Simulation summary

PBE gives Mn3Fe2Ni5 (space group No. 123) a lattice constant a of 2.977 Å, a lattice constant c of 13.63 Å, a density of 7.830 g/cm³ and a mean distance to the nearest neighbour of 2.501 Å.

TPSS gives BaSb2 (space group P6/mmm) a density of states within about 0.2 eV of the Fermi level of 0.564 states/eV per atom and a mean Fermi velocity of 4.871 10⁵ m/s.

PBE gives InAl4P5 (space group No. 160) (uniaxial strain ∥ [0001]: +0.5%) a hole mass (harmonic mean over directions) of 0.385 m_e.

HSE06 gives alpha-MnTe (space group P63/mmc) (+2.4% biaxial strain in the (0001) plane) a magnetic moment of 0.00 μB per atom.

PBEsol gives tetragonal HfO2 (applied [001]–[100] shear of +1.5%) an energy relative to the unstrained cell of 0.230 meV/atom and a shear stress of 0.449 GPa.

HSE06@PBE gives matlockite (PbFCl) a computed band gap of 4.44 eV. Experimentally, PbFCl (P4/nmm) has an optical gap of 4.59 eV (single crystal, transmission edge).

LDA predicts that CaF2-type NiSi2 (remark: without LO-TO splitting) has a highest zone-center phonon of 334 cm⁻¹.

HSE06 gives TiSiO4 (space group No. 216) (pressurized to 6 GPa) a computed band gap of 6.22 eV.